Simulation summary

According to HSE06@PBE, Al4SbAs2P (space group P-42m) has a calculated band gap of 1.24 eV.
At the LDA (VWN) level, rhombohedral YNaAsBr (space group #160) shows a calculated band gap of 1.90 eV.
According to HSE06@PBE, WMoSeTe3 (space group P3m1) (-2.25% biaxial strain in the (0001) plane, other dimensions held) has a calculated band gap of 1.04 eV.
At the HSE06 level, monoclinic Cd4SSeTe2 (space group #6) shows a calculated band gap of 0.75 eV.
According to LDA, trigonal Mo2SSe2Te (space group #156) (P3m1 ordering, 23% unlike pairs) has a calculated band gap of 0.40 eV.
As measured, CdTe (wurtzite, P63mc) has a band gap of 1.53 eV (nanostructure, micro-photoluminescence). At the HSE06 level, wurtzite cadmium(II) telluride shows a calculated band gap of 1.48 eV.
At the r2SCAN+rVV10 level, hexagonal B2NAs (space group #187) (remark: doubtful: two programs disagree under rev-vdW-DF2) shows a calculated band gap of 0.59 eV.
At the BLYP level, AlB2-type zirconium boride shows a calculated band gap of 0.00 eV.
At the GGA-PBE level, tetragonal Ti2ScKO6 (space group #123) shows a calculated band gap of 1.37 eV.
At the PBE0@PBE level, monoclinic hafnium(IV) chloride (space group #13) shows a calculated band gap of 6.20 eV.
According to r²SCAN, KEuPd5Ag5 (space group Cmm2) has a calculated band gap of 0.00 eV.
According to GGA-PBE, Mg2HgSeTe2 (space group I-4m2) has a calculated band gap of 0.83 eV.